Crystal; Space group; Theory; Remark; Enthalpy of formation [eV per atom]; observed
B1 lead sulphide; -; PET-MAD-S 1.6 (machine-learned potential); -; -0.7; formation enthalpy = -100 kJ/mol (298 K)
β-iron tetraphosphide; -; PBEsol; -; -0.5; -
wurtzite magnesium telluride; -; PBE+D3(BJ); doubtful: it includes the strain energy of another functional's geometry; -0.8; formation enthalpy = -208 kJ/mol (powder, tabulated experimental enthalpy)
Fe2Co3PtNi2; Pmmm; r2SCAN; doubtful: it includes the strain energy of another functional's geometry; -0.1; -